{"formula": "PbTiO4", "sg": "Pca2_1, No. 29", "xc": "r2SCAN+rVV10", "atomic volume [A^3/atom]": 12}
{"formula": "Li11Ti24N36 (102)", "sg": "Pmmm, No. 47", "xc": "DFT-r2SCAN", "work function Φ [eV]": 4.8}
{"formula": "Zr6Co16Ge7", "sg": "Fm-3m, No. 225", "xc": "DFT-r2SCAN", "maximum magnetic moment on an individual atom [μ_B]": 1.37, "magnetisation μ0M [T]": 0.00, "magnitude of the spin polarization at the Fermi level [%]": 0.00, "energy gain of the FM state over the most stable alternative spin configuration [meV per magnetic atom]": -43}
{"formula": "TaNi5Be2 (112)", "sg": "P4/mmm, No. 123", "xc": "RPBE", "hydrogen adsorption energy calculated with the RPBE functional [eV]": -0.53, "nitrogen adsorption energy calculated with the RPBE functional [eV]": -0.58, "hydrogen adsorption energy minus nitrogen adsorption energy calculated with the RPBE functional [eV]": 0.05}
{"formula": "Ba12Pd23B", "sg": "P3m1, No. 156", "case": "element: B", "xc": "DFT-r2SCAN", "B EFG Vzz [10²¹ V/m²]": 0.74, "boron quadrupole asymmetry parameter": 0.00, "¹¹B quadrupolar coupling constant [MHz]": 0.72, "ν_NQR(¹¹B) [MHz]": 0.36}
{"formula": "Ba2Ge3Si", "sg": "P-3m1", "xc": "DFT-HSE06", "calculated energy gap [eV]": 0.0}
{"formula": "K7BaSbTe3", "sg": "Immm, No. 71", "xc": "r2SCAN+rVV10", "enthalpy of formation [eV atom⁻¹]": -1.1}
{"formula": "Sr5La3Ru4Ta4O24", "sg": "P1, No. 1", "xc": "DFT-r2SCAN", "shear modulus of elasticity [GPa]": 62, "elastic modulus [GPa]": 166}
{"formula": "Li2Ni2InO5", "sg": "C2/m", "xc": "DFT-r2SCAN", "magnetization M [Bohr magnetons per atom]": 0.3}
{"formula": "In8AlAs9", "sg": "I-4m2, No. 119", "xc": "DFT-HSE06", "calculated energy gap [eV]": 0.7}
{"formula": "Pr3Tm2Ru2 (100)", "sg": "C2/c, No. 15", "xc": "DFT-r2SCAN", "surface energy per unit area [J/m2]": 1.0}
{"formula": "Nb2AuN (001)", "sg": "Cmcm, No. 63", "xc": "DFT-r2SCAN", "surface energy per unit area [J/m2]": 1.9}
{"formula": "Pr4Th6H6Se15", "sg": "P6_3/m, No. 176", "xc": "DFT-r2SCAN", "atomic volume [A^3/atom]": 22}
{"formula": "La4Ir9Si2", "sg": "P-3m1, No. 164", "xc": "r2SCAN+rVV10", "magnetization M [Bohr magnetons per atom]": 0.0}
{"formula": "MnRh2ZnSb", "sg": "P4/nmm, No. 129", "xc": "DFT-PBEsol", "enthalpy of formation [eV atom⁻¹]": -0.3}
{"formula": "ZrGa2 (103)", "sg": "Imma, No. 74", "xc": "DFT-r2SCAN", "work function Φ [eV]": 4.2}
{"formula": "TaSeBr", "sg": "R3m, No. 160", "xc": "vdW-DF-cx", "ρ_calc [g/cm^3]": 8.16, "formation energy ΔEcp relative to the most competing phases [meV per atom]": 21}
{"formula": "GaSbS3", "sg": "Cmc21", "xc": "rev-vdW-DF2", "magnetization M [Bohr magnetons per atom]": 0.0}
{"formula": "FeVO4 (iron vanadate)", "sg": "P-1, No. 2", "expt.": "FeVO4 (Cmcm): volume = 11.86 Å³/atom (diffraction)", "xc": "r2SCANh", "atomic volume [A^3/atom]": 15}
{"formula": "LaB3O6", "sg": "C2/c", "xc": "DFT-r2SCAN", "self-trapping energy EST of a hole [eV]": 0.63, "self-trapped hole (STH) level above Ev [eV]": 1.91}
{"formula": "Na2HfTe3", "sg": "C2/m", "case": "slab: large", "xc": "RPBE", "remark": "relaxed again to a volume 9% larger than its try's", "ΔE_CO* (RPBE) [eV]": -0.54}
{"formula": "Rb5Gd2Sc3O10", "sg": "Cmcm", "xc": "DFT-HSE06", "calculated energy gap [eV]": 5.1}
{"formula": "Y8N7F (100)", "sg": "Fm-3m, No. 225", "xc": "DFT-r2SCAN", "surface energy per unit area [J/m2]": 1.1}
{"formula": "Mg2Si", "sg": "Fm-3m", "case": "start: r²SCAN", "expt.": "smallest direct gap = 2.17 eV (roughly, at 77 K, by reflectivity)", "xc": "G0W0 from r2SCAN", "lowest direct Eg^QP (G0W0 from r2SCAN) [eV]": 2.67, "lowest direct bandgap relative to the fundamental bandgap (one-shot GW from r2SCAN) [eV]": 1.90}
{"formula": "Mg2SeS", "sg": "P63/mmc", "xc": "evGW0", "calculated energy gap [eV]": 4.2}
{"formula": "Hf10C9", "sg": "P-1, No. 2", "xc": "DFT-r2SCAN", "shear modulus of elasticity [GPa]": 178, "elastic modulus [GPa]": 422}
{"formula": "In20Sn3N24", "sg": "P31m, No. 157", "xc": "DFT-r2SCAN", "atomic volume [A^3/atom]": 16}
{"formula": "LaRu2B2", "sg": "Fddd, No. 70", "xc": "r2SCAN+rVV10", "ρ_calc [g/cm^3]": 8.03, "formation energy ΔEcp relative to the most competing phases [meV per atom]": -56, "E_coh per atom [eV atom⁻¹]": 6.62, "density of states at the Fermi level [per eV per atom]": 0.38}
{"formula": "Rb2Ba2Te3", "sg": "P2_13, No. 198", "xc": "r2SCAN+rVV10", "calculated minimum direct band gap [eV]": 2.90}
{"formula": "RbBaBiTeO6", "sg": "F-43m, No. 216", "xc": "G0W0 from r2SCAN (with r2SCAN's spin-orbit coupling added)", "calculated min. direct gap (G0W0, incl. SOC) [eV]": 4.02, "calculated direct QP gap minus fundamental QP gap (G_0W_0, SOC included) [eV]": 1.26}
{"formula": "Mn7Si2B6", "sg": "I-4m2, No. 119", "xc": "DFT-r2SCAN", "magnetization M [Bohr magnetons per atom]": 0.6}
{"formula": "Cs2HgCl4 (cesium tetrachloromercurate)", "sg": "Pnma, No. 62", "case": "(111) face", "xc": "r2SCAN+rVV10", "surface energy per unit area [J/m2]": 0.2}